{"formula": "orthorhombic Sb2 Se3", "sg": "Pnma", "case": "atomically thin sheet, layer number N = 1", "xc": "PBE+D3", "electron affinity [eV]": 4.34, "expt.": "Sb2 Se3 (Pnma): electron affinity = 4.15 eV"}
{"formula": "hexagonal C1 Si1", "sg": "P-6m2", "case": "atomically thin sheet, layer number N = 1", "xc": "PBE0@PBE", "electron affinity [eV]": 1.83, "expt.": "C1 Si1 (4H, P63mc): electron affinity = 3.6 eV (300 K)"}
{"formula": "monoclinic Be1 S2 Sn1", "sg": "Cm", "case": "atomically thin sheet, layer number N = 1", "xc": "r2SCAN+D3(BJ)", "remark": "doubtful", "electron affinity [eV]": 4.24}
{"formula": "rhombohedral Al1 B1 N2(11-20) surface", "sg": "R3m", "case": "t_film = 4.3 Å", "xc": "LDA", "electron affinity [eV]": 4.18}
{"formula": "trigonal Ge2 Sb2 Se5", "sg": "P-3m1", "case": "atomically thin sheet, layer number N = 1", "xc": "rev-vdW-DF2", "electron affinity [eV]": 4.86}
{"formula": "CaV2O6", "sg": "C2/m", "case": "(110) surface, 10.3 Å film", "xc": "PBE", "electron affinity [eV]": 4.81}
{"formula": "WMoSe2Te2", "case": "sheet", "xc": "revPBE", "remark": "doubtful", "electron affinity [eV]": 4.03}
{"formula": "orthorhombic Al2 In1 N3(110) surface", "sg": "Cmc21", "case": "t_film = 14.7 Å", "xc": "PBE", "electron affinity [eV]": 3.75}
{"formula": "MnP-type VS(100) surface", "case": "t_film = 5.8 Å", "xc": "PBEsol", "electron affinity [eV]": 4.80}
{"formula": "tetragonal As1 Mg1 Na1(101) surface", "sg": "P4/nmm", "case": "t_film = 11.2 Å", "xc": "PBEsol", "electron affinity [eV]": 4.32}
{"formula": "trigonal Al1 Au1 Te2(11-20) surface", "sg": "P3m1", "case": "t_film = 8.8 Å", "xc": "BLYP", "electron affinity [eV]": 3.83}
{"formula": "rutile-type ZrO2(100) surface", "case": "t_film = 7.4 Å", "xc": "PBEsol", "electron affinity [eV]": 3.84, "expt.": "ZrO2 (phase not stated): electron affinity = 2.4 eV"}
{"formula": "B1 N1", "case": "substitutional carbon impurity at the nitrogen site in a sheet, site fraction 1/16", "xc": "PBE0+D4", "electron affinity [eV]": 3.90}
{"formula": "rhombohedral Mg1 Se2 Zn1(11-20) surface", "sg": "R3m", "case": "t_film = 12.4 Å", "xc": "PBE", "electron affinity [eV]": 3.88}
{"formula": "orthorhombic B1 P1", "sg": "Fmm2", "case": "atomically thin sheet, number of layers: 5", "xc": "LDA", "electron affinity [eV]": 4.82}
{"formula": "tetragonal Hf1 O6 Sr2 Zr1(100) surface", "sg": "I4/m", "case": "t_film = 11.5 Å", "xc": "PW91", "electron affinity [eV]": 1.81}
{"formula": "Al1 Sb1(110) surface", "case": "t_film = 4.4 Å", "xc": "HSE06@PBE", "electron affinity [eV]": 3.44, "expt.": "electron affinity = 3.6 eV ((110) face, photoelectric threshold minus the band gap)"}
{"formula": "rhombohedral B1 Ga1 P2(11-20) surface", "sg": "R3m", "case": "t_film = 7.0 Å", "xc": "LDA", "electron affinity [eV]": 4.86}
{"formula": "orthorhombic Cd2 Mg1 O2 S2 Zn1(110) surface", "sg": "Amm2", "case": "t_film = 8.7 Å", "xc": "PBEsol", "electron affinity [eV]": 4.43}
{"formula": "monoclinic Al1 B2 Ga1 N4(010) surface", "sg": "Cm", "case": "t_film = 7.1 Å", "xc": "PBE+D3(BJ)", "electron affinity [eV]": 3.18}
{"formula": "In2SeS", "sg": "R3m", "case": "sheet, 2 layers", "xc": "PBE+D3(BJ)", "remark": "doubtful", "electron affinity [eV]": 4.85}
{"formula": "MgZnO2", "sg": "P3m1", "case": "(11-20) surface, 4.9 Å film", "xc": "PBE", "electron affinity [eV]": 3.18}
{"formula": "monoclinic Al1 As4 Ga1 In2(010) surface", "sg": "Cm", "case": "t_film = 8.4 Å", "xc": "PBE", "electron affinity [eV]": 3.96}
{"formula": "orthorhombic In3 P2 Sb1(100) surface", "sg": "Imm2", "case": "t_film = 8.7 Å", "xc": "HSE06", "electron affinity [eV]": 3.67}
{"formula": "orthorhombic Bi2 Se3(100) surface", "sg": "Pnma", "case": "t_film = 5.8 Å", "xc": "LDA", "electron affinity [eV]": 4.72}
{"formula": "Ga6 S5 Se1", "case": "atomically thin sheet", "xc": "PBE", "remark": "doubtful", "electron affinity [eV]": 3.71}
{"formula": "triclinic S1 Se1 Sn1", "sg": "P1", "case": "atomically thin sheet, number of layers: 2", "xc": "revPBE+D3(BJ)", "remark": "doubtful", "electron affinity [eV]": 5.21}
{"formula": "SnGeSSe", "sg": "R3m", "case": "(11-20) surface, 8.0 Å film", "xc": "PBEsol", "electron affinity [eV]": 3.98}
{"formula": "CdHgSTe", "sg": "P3m1", "case": "(11-20) surface, 6.5 Å film", "xc": "PBEsol", "electron affinity [eV]": 4.00}
{"formula": "γ-GaSe", "case": "atomically thin sheet, number of layers: 2", "xc": "LDA", "electron affinity [eV]": 4.03, "expt.": "GaSe (phase not stated): electron affinity = 3.35 eV"}
{"formula": "alpha-GeS", "case": "atomically thin sheet, number of layers: 4", "xc": "rVV10", "electron affinity [eV]": 3.65, "expt.": "GeS (Pnma): electron affinity = 4.11 eV (photoemission ionisation energy minus band gap)"}
{"formula": "trigonal Cd2 S1 Te1(11-20) surface", "sg": "P3m1", "case": "t_film = 4.3 Å", "xc": "LDA", "electron affinity [eV]": 3.70}